Simulation summary

[r2SCAN meta-GGA] Mg2BeZnS4 (space group R3m): formation energy = -1.32 eV per atom
[DFT-LDA] rhombohedral perovskite potassium metaniobate (remark: without LO-TO splitting): highest zone-center phonon frequency = 562 cm⁻¹ [experimental value: highest zone-centre phonon 600 cm⁻¹ (A1(TO) frequency)]
[r²SCAN+D3(BJ)] Ba2WO5 (space group Pnma), +3.6% uniaxial strain along [100], other dimensions held: mean electronic relative permittivity = 4.112, long-wavelength refractive index (mean over directions) = 2.028
[HSE06 hybrid DFT] SrSnS3 (space group R-3c): density = 4.197 g/cm³, mean distance to the nearest neighbour = 2.624 Å, lattice constant a = 7.136 Å, lattice constant c = 16.28 Å, mean distance from the Sr site to its 3 nearest neighbours = 2.916 Å
[SOGGA] orthorhombic Ni5Ti (space group Cmmm): density of states within about 0.2 eV of the Fermi level = 1.035 states/eV per atom, shear modulus (Hill average) = 97.52 GPa, Young's modulus (Hill average) = 255.4 GPa, Poisson's ratio (Hill average) = 0.309, longitudinal speed of sound in a polycrystal = 6.377 km/s, transverse speed of sound in a polycrystal = 3.349 km/s
[r2SCAN meta-GGA] orthorhombic ordered Hg0.5Zn0.5Te (space group Pmc21) (remark: without LO-TO splitting): highest zone-center phonon frequency = 176 cm⁻¹
[DFT (PBEsol)] Ga2PSb (space group R3m): volume = 24.2 Å³ per atom
[DFT (PBEsol)] Cu2Al2S3Te (space group C2), +2.25% biaxial strain in the (100) plane (remark: doubtful): static dielectric constant = 10.1
[r2SCAN meta-GGA] monoclinic cobalt monosilicide (space group P21/c): volume = 10.5 Å³ per atom
[MS2] V4AuAlC2 (space group P-6m2): density of states within about 0.2 eV of the Fermi level = 0.511 states/eV per atom
[r2SCAN meta-GGA] LaAlCO (space group P63mc): computed band gap = 1.57 eV
[r2SCAN meta-GGA] Mo (space group Fd-3m): density of states within about 0.2 eV of the Fermi level = 1.356 states/eV per atom, Drude plasma energy (mean over directions) = 3.225 eV, resistivity times mean free path, ρλ (mean over directions) = 10.87 10⁻¹⁶ Ω m² [experimental value: Mo (Im-3m): plasma energy 5.78 eV (from infrared Drude fit, optical), product of resistivity and mean free path 7.7 10⁻¹⁶ Ω m² (film, 295 K, by Fuchs' model, Fuchs-Sondheimer fit of resistivity against thickness)]
[N12-SX] rhombohedral ordered InP0.5As0.5 (space group R-3m): computed band gap = 0.95 eV
[DFT (PBEsol)] tetragonal CaFH2Rb (space group P4/mmm), uniaxial strain ∥ [100]: +1.6%: static dielectric constant = 13.6
[DFT (PBEsol)] orthorhombic Ag2Co3PtSc2 (space group Fmmm): volume = 14.4 Å³ per atom
[SevenNet-l3i5 (machine-learned potential)] full-Heusler MnRh2Sb (space group Fm-3m) (remark: without LO-TO splitting): highest zone-center phonon frequency = 193 cm⁻¹
[DFT (PBEsol)] tetragonal CaNiSi3 (space group I4mm): volume = 15.7 Å³ per atom
[r2SCAN meta-GGA] tetragonal CdO4Rb2Zr (space group I-4): volume = 20.0 Å³ per atom
[DFT (PBEsol)] Rb2TlSbO4 (space group Imm2), on the lattice of Rb2TlPO4: lowest optical phonon at the zone centre (negative if imaginary) = -40.43 cm⁻¹, mean electronic relative permittivity = 4.099, long-wavelength refractive index (mean over directions) = 2.025
[HSE06 hybrid DFT] monoclinic AsGa5N2Sb2 (space group Cm): computed band gap = 0.00 eV
[PBEsol+D3(BJ)] tetragonal CsP3Zn4 (space group P4/mmm), uniaxial ε_[001] = +2.4%, ε⊥ = 0: energy relative to the unstrained cell = 2.457 meV/atom, uniaxial stress, positive in tension = 1.628 GPa
[evGW0@r²SCAN] cubic BiHfIr (space group F-43m), using the HfCoBi cell parameters: computed band gap = 1.04 eV
[PET-OMat-S (machine-learned potential)] cupric molybdate-III, -1.5% equibiaxial strain in (010) (remark: not the ground state): volume = 11.5 Å³ per atom [experimental value: unstrained CuMoO4 (P-1): volume 11.13 Å³/atom (diffraction)]
[DFT (PBEsol)] orthorhombic AlAsBiGa (space group Pmc21): shear modulus (Hill average) = 27.43 GPa, Young's modulus (Hill average) = 70.24 GPa, Poisson's ratio (Hill average) = 0.280, longitudinal speed of sound in a polycrystal = 3.919 km/s, transverse speed of sound in a polycrystal = 2.165 km/s, elastic Debye temperature = 239.4 K
[DFT-LDA] tetragonal Ag2CaSn (space group P4/mmm): density of states within about 0.2 eV of the Fermi level = 0.414 states/eV per atom
[PET-OMAD-S (machine-learned potential)] monoclinic platinum diarsenide (space group C2/c): bulk modulus = 97 GPa [experimental value: PtAs2 (cubic pyrite, Pa-3): bulk modulus 224 GPa (powder, synchrotron X-ray diffraction in diamond anvil cell)]
[PBEsol+D3(BJ)] hexagonal FTeY (space group P63mc) (remark: doubtful): mean electronic relative permittivity = 7.221, long-wavelength refractive index (mean over directions) = 2.687
[r²SCAN+SOC] V5Ir (space group Cmmm): volume = 13.2 Å³ per atom
[PET-OMat-S (machine-learned potential)] rhombohedral GaLaN5Sc3 (space group R3m): volume = 12.4 Å³ per atom
[M05-2X] brookite (titanium(IV) oxide), uniaxial strain ∥ [001]: -0.8%: computed band gap = 7.36 eV [experimental value: unstrained TiO2 (brookite, Pbca): band gap 3.2 eV (approximate)]
[vdW-DF-cx] tetragonal CdF4In2 (space group I4/mmm): elastic constant C13 = 14.21 GPa, elastic constant C33 = 34.51 GPa, elastic constant C44 = 19.67 GPa, Poisson's ratio (Hill average) = 0.235
[rVV10] monoclinic La4S2SeTe3 (space group Pm): shear modulus (Hill average) = 11.73 GPa, Young's modulus (Hill average) = 30.86 GPa, highest zone-centre vibration of the computed cell = 204.4 cm⁻¹, energy of mixing from La2Te2S and La2Se2S in the R-3m structure = 2.956 meV/atom, Poisson's ratio (Hill average) = 0.315